First-principles data

We ran PBE on NaZnBi (space group P4/nmm) and found that its average volume per atom is 26.9 Å^3/atom.
When Ta2ReNi2 (space group I4/mmm) is calculated with PBE, the ρ is 15.21 g/cm³, the cohesive energy (E_coh) is 7.08 eV atom⁻¹ and the D(EF) is 0.50 per eV per atom.
We ran r2SCAN on Hf3NiSi3 (space group C2/m) and found that its magnetization M is 0.00 Bohr magnetons per atom.
We ran HSE06 on cesium lead chloride (space group P2_1/m) and found that its theoretical bandgap energy is 4.00 eV.
When KYBe4N4 (space group P4/mcc) is calculated with r²SCAN+rVV10, the ρ is 3.39 g/cm³, the E_hull (compound itself excluded from the hull) is 102 meV/atom and the cohesive energy (E_coh) is 5.16 eV atom⁻¹.
We ran PBE on Gd2Pb (space group P6_3/mmc) and found that its maximum on-site magnetic moment is 7.53 Bohr magnetons, its saturation magnetic polarisation Js is 2.04 T, its Fermi-level spin polarization magnitude is 0.0 % and its energy advantage of parallel spin alignment over the best alternative arrangement is 33 meV per magnetic atom.
We ran PBE on lanthanum nickel manganite (space group I4/m) and found that its magnetization M is 0.50 Bohr magnetons per atom. As measured, La2NiMnO6 (P21/c) has a saturation moment per atom of 0.42 μB (polycrystal, magnetization at 5 K).
When CsInTe3 (space group P2_1/c) is calculated with r²SCAN+rVV10, the magnetization M is 0.00 Bohr magnetons per atom.
We ran PBE on Cs2Fe2WO7 (space group C2) and found that its ρ is 4.36 g/cm³, its E_hull (compound itself excluded from the hull) is 35 meV/atom and its cohesive energy (E_coh) is 5.26 eV atom⁻¹.
We ran r²SCAN+rVV10 on Ta2RhIrSn2 (space group Pmmn) and found that its heat of formation is -0.28 eV atom⁻¹.
When NaMoOF2 (space group Imma) is calculated with r2SCAN, the heat of formation is -2.23 eV atom⁻¹.
We ran r²SCAN+U on α-quartz SiO2 (space group P3221) and found that its theoretical smallest valence-to-conduction band separation at the same k-point is 6.89 eV. As measured, SiO2 (P42/mnm) has an optical gap of 8.75 eV (single crystal, 290 K, optical absorption threshold).